ilmenite-type MgSnO3 [R-3], under an applied pressure of 5 GPa / r2SCAN+D3(BJ)-ATM+SOC / average volume per atom 10.9 Å3/atom
MgZrO3 [I4/mcm] / CHGNet 0.3.0 (machine-learned potential) / average volume per atom 12.8 Å3/atom
tetragonal WSi2 [I4/mmm] / DFT (PBE) / average volume per atom 13.6 Å3/atom; vs observed: volume 13.48 Å³/atom (diffraction)
LuN2 [Fm-3m] / DFT (PBEsol) / average volume per atom 12.4 Å3/atom
LuGaSn [Imma], at 1.5 GPa / DFT (PBE) / average volume per atom 22.7 Å3/atom
SnZnSi2O6 [C2/c], +0.75% biaxial strain in the (100) plane / CHGNet 0.3.0 (machine-learned potential) / average volume per atom 14.3 Å3/atom
Hf2InC MAX phase [P6_3/mmc], uniaxial [1-100] strain of +1.2% / SevenNet-0 (machine-learned potential) / average volume per atom 18.0 Å3/atom
Ge4Si5C5 [Cm], uniaxial [100] strain of -1.2% / r2SCAN meta-GGA / average volume per atom 13.6 Å3/atom
RbHgSe [Cmcm] / DFT (PBE) / average volume per atom 36.2 Å3/atom
BaGe [Cmcm] / DFT (PBE) / average volume per atom 33.9 Å3/atom; vs observed: volume 32.45 Å³/atom (diffraction)
Mn2Al2PbSi [P4mm], (100)-layered antiferromagnetic order / DFT-LDA / average volume per atom 15.4 Å3/atom
InGaZnO4 [R3m] / PET-MAD-S 1.6 (machine-learned potential) / average volume per atom 11.6 Å3/atom
TiSi2O6 [C2] / DFT (PBE) / average volume per atom 15.4 Å3/atom
HfTi3C3N [R3m], -0.5% equibiaxial strain in (0001) / GFN1-xTB (tight binding) / average volume per atom 10.0 Å3/atom
V2Se5 [I4/mmm] / PET-MAD-S 1.6 (machine-learned potential) / average volume per atom 34.0 Å3/atom
IrSi2 [Fm-3m], uniaxial [001] strain of -2.4% / optB88-vdW / average volume per atom 16.0 Å3/atom
InGaAsSb [Pmm2], -1.5% equibiaxial strain in (010) / PET-OMat-S (machine-learned potential) / average volume per atom 29.2 Å3/atom
Y3Sc4GaN8 [Pmmm], uniaxial [100] strain of -2% / DFT (PBEsol) / average volume per atom 12.1 Å3/atom
MoSeTe [Pmn2_1] / DFT (PBE) / average volume per atom 21.8 Å3/atom
In4Te3S [Cmmm], +1.6% equibiaxial strain in (001) / DFT (PBE) / average volume per atom 33.0 Å3/atom
β-Mg2P2O7 [C2/m], +1.6% biaxial strain in the (001) plane / MACE-MPA-0 (machine-learned potential) / average volume per atom 11.2 Å3/atom; vs observed: unstrained Mg2P2O7 (C2/m): volume 10.69 Å³/atom (diffraction)
ScZnAuC2 [P-4m2] / MACE-MPA-0 (machine-learned potential) / average volume per atom 14.8 Å3/atom
Ba2SrO3 [P-3m1] / DFT (PBEsol) / average volume per atom 19.5 Å3/atom
NbN [P63mc] / DFT (PBEsol) / average volume per atom 12.9 Å3/atom; vs observed: NbN (Fm-3m): volume 10.47 Å³/atom (diffraction)
HgZnSSe [P3m1] / PET-MAD-S 1.6 (machine-learned potential) / average volume per atom 24.3 Å3/atom
HfZr2VN4 [Pmm2] / DFT (PBEsol) / average volume per atom 11.0 Å3/atom
PdNi3Ge2Si2 [Pm], uniaxial [001] strain of +3% / DFT (PBEsol) / average volume per atom 13.3 Å3/atom
cubic SrZrO3 [Pm-3m], p = 5 GPa, initial space group Pmmm / MACE-MPA-0 (machine-learned potential) / average volume per atom 14.3 Å3/atom; vs observed: SrZrO3 (Pnma) at ambient pressure: volume 13.79 Å³/atom (diffraction)
KYSn2O6 [P4/mmm] / DFT (PBEsol) / average volume per atom 13.0 Å3/atom
rutile WO2 / DFT (PBE) / average volume per atom 11.3 Å3/atom; vs observed: WO2 (P21/c): volume 11.09 Å³/atom (diffraction)
Ti2TaVC4 [C2/m], -4.5% equibiaxial strain in (001) / SevenNet-l3i5 (machine-learned potential) / average volume per atom 9.6 Å3/atom
IrPtNi6Si8 [Pm] / DFT (PBEsol) / average volume per atom 12.6 Å3/atom